MnCuNa2O4 [P2/m, monoclinic]; HSE06; computed band gap: 1.94 eV
OsGa2O6 [P4_2/mnm, tetragonal]; HSE06; computed band gap: 1.01 eV
inverse spinel Ga2NiO4 [Imma, orthorhombic]; HSE06; computed band gap: 3.12 eV [experimental value: Ga2NiO4 (alloy, Fd-3m): band gap 3.8 eV (film, spectroscopic ellipsometry)]
Tm2O2Se [P-3m1, trigonal]; HSE06 (remark: 4f levels left out); computed band gap: 3.09 eV
Mg6Ge2Si [Immm, orthorhombic]; r²SCAN; computed band gap: 0.43 eV
DyBi [Fm-3m]; HSE06 (remark: 4f levels left out); computed band gap: 0.00 eV [experimental value: band gap 0 eV (metallic, no gap)]
ZnYLa2S5 [Cmc2_1, orthorhombic]; r²SCAN; computed band gap: 0.00 eV
BaSn(OH)6 [P21/c]; HSE06; computed band gap: 5.65 eV
AlBa3As3 [Pnma, orthorhombic]; HSE06; computed band gap: 1.00 eV
RuIBr2 [Amm2]; r2SCAN+rVV10; computed band gap: 0.00 eV
TaMnCa2O6 [P2_1/c, monoclinic]; HSE06; computed band gap: 1.90 eV
MgZn3O4 [Pmn21]; HSE06; computed band gap: 3.21 eV [experimental value: MgZn3O4 (alloy, P63mc): band gap 3.83 eV (film, optical absorption)]